Calculated properties

We ran rev-vdW-DF2 on ZnCdPbO3 in P4mm (at 1.5 GPa) and found that its volume is 15.6 Å³/atom.
When Ba2BiTaO6 in R-3 (-3% biaxial strain in the (10-10) plane) is calculated with GGA-PBEsol, the volume is 15.2 Å³/atom.
As measured, LiCl (Fm-3m) at ambient pressure has a volume of 17.00 Å³/atom (diffraction). When LiCl in P63mc, hexagonal (under an applied pressure of 3 GPa) is calculated with GGA-PBE, the volume is 18.9 Å³/atom.
When PbHgSSe in Pmm2 is calculated with GGA-PBEsol, the volume is 25.2 Å³/atom.
Measurements on AgZr (P4/nmm) find a volume of 19.85 Å³/atom (diffraction). When AgZr in R-3m, rhombohedral is calculated with MEAM (force field), the volume is 20.3 Å³/atom.
When MgBNi3 in Pm-3m is calculated with revTPSS, the volume is 11.1 Å³/atom.
We ran r²SCAN on NbPb2AlO6 in Pmm2, orthorhombic and found that its volume is 12.3 Å³/atom.
When GaCu3 in Pm-3m, cubic is calculated with DFT-LDA, the volume is 11.6 Å³/atom.
When ordered KZn0.5Hg0.5Br3 in P4/mmm, tetragonal (under an applied pressure of 4.5 GPa) is calculated with MACE-MPA-0 (machine-learned potential), the volume is 29.0 Å³/atom.
In experiments on unstrained SnSrO3 (Pnma), the volume is 13.07 Å³/atom (diffraction). When SnSrO3 in Imma, orthorhombic (ε_biax = -4.5% in the (001) plane) is calculated with revPBE+D3, the volume is 13.1 Å³/atom.
We ran PET-OMat-S (machine-learned potential) on Ag3Cd in Pnnm (-1% biaxial strain in the (100) plane) and found that its volume is 18.5 Å³/atom.
In the lab, SiO2 (Fd-3m) at ambient pressure shows a volume of 15.04 Å³/atom (diffraction). When SiO2 in Fd-3m, cubic (under an applied pressure of 3 GPa) is calculated with rev-vdW-DF2, the volume is 17.0 Å³/atom.